DFT results

formula, space group, system, experimental value, theory, mean atomic volume [Å³ per atom]
lanthanum sulfide iodide (LaSI), R-3m, -, -, optB88-vdW, 36
AgZn2InSe4, I-42m, -, -, PBEsol, 25
In3Al2N3As2, R3m, -, -, HISS, 18
FrCsPb2F6, Fm-3m, -, -, PBEsol, 22
LaSH, P-6m2, -, -, WC, 18
Ta2MoRh, P4/mmm, -, -, PBEsol, 16
Sc2Ir3Ga, R-3m, -, -, PET-OMat-S (machine-learned potential), 17
TiIrBi, F-43m, -, -, WC, 20
alpha-diplatinum silicide, -, -, volume = 15.49 Å³/atom (diffraction), BLYP, 17
GeSi2, P-3m1, "biaxial ε∥ = +1%, (0001) plane", -, Tersoff (force field), 21
LuCoPO, P4/nmm, "biaxial ε∥ = -1.5%, (001) plane", -, r²SCAN, 14
stannite Cu2HgGeS4, I-42m, -2.25% uniaxial strain along [110], unstrained Cu2HgGeS4 (I-42m): volume = 19.84 Å³/atom (diffraction), LDA, 19
K4Se3S, P3m1, -, -, r2SCAN+D3(BJ), 32
HfWS2Te2, P-6m2, -, -, r2SCAN+rVV10, 24
AlPbTe3, P-31m, -, -, rev-vdW-DF2, 33
germanium (Ge), -, under 1 GPa pressure, Ge (Fd-3m) at ambient pressure: volume = 22.63 Å³/atom (diffraction), GFN1-xTB (tight binding), 24
KScCdF6, P312, -, -, PET-MAD-S 1.6 (machine-learned potential), 17
rhombohedral Bi2Te3, R-3m, -, volume = 33.95 Å³/atom (diffraction), rVV10, 36
Cu2SnBr6, R-3, under 8 GPa pressure, -, r2SCAN+D3(BJ), 21
Zr3Rh2PdAl3, P-62m, -, -, HSE06, 17
RuCu2Ag, P3m1, -, -, r²SCAN, 14
tetragonal strontium hafnate, -, "biaxial ε∥ = +0.75%, (110) plane", -, optB88-vdW, 14
W6SiAs, Pm-3, -, -, HSEsol, 15
orthorhombic tridymite (SiO2), C2221, -0.5% biaxial strain in the (001) plane, unstrained SiO2 (C2221): volume = 15.08 Å³/atom (diffraction), r2SCAN+rVV10, 14